Computed values

1. Ga2 O6 Sr3 (I4/mmm, tetragonal): DFT (PBEsol) volume per atom 14 A^3/atom
2. Al3 Co1 Cu1 Ni1 (P3m1, trigonal), (11-20)-plane biaxial strain: +1.6%: EAM (force field) volume per atom 14 A^3/atom
3. CaZrPt2 (P4/mmm): MS0 volume per atom 20 A^3/atom
4. Nd2PtCu (Amm2): PET-OMat-S (machine-learned potential) volume per atom 24 A^3/atom
5. Cs1 Na1 Se1 (P-6m2, hexagonal): DFT (r2SCAN) volume per atom 36 A^3/atom [measured: Cs1 Na1 Se1 (P4/nmm): volume = 33.56 Å³/atom (diffraction)]
6. NaN3 (R-3m): SevenNet-l3i5 (machine-learned potential) volume per atom 15 A^3/atom
7. τ-manganese aluminum (P4/mmm, tetragonal): DFT (PBEsol) volume per atom 13 A^3/atom
8. orthorhombic iron disulphide, (001)-plane biaxial strain: -0.75%: DFT (r2SCAN) volume per atom 13 A^3/atom [measured: unstrained FeS2 (Pnnm): volume = 13.61 Å³/atom (diffraction)]
9. Na2YSbSe4 (P2/m): DFT (PBEsol) volume per atom 25 A^3/atom
10. C6 Mo1 Si5 (P3m1, trigonal): HISS volume per atom 11 A^3/atom
11. Al2 As3 In1 (P3m1, trigonal): BLYP volume per atom 27 A^3/atom
12. Ca2 N3 Nb1 (C2/c, monoclinic): DFT (r2SCAN) volume per atom 15 A^3/atom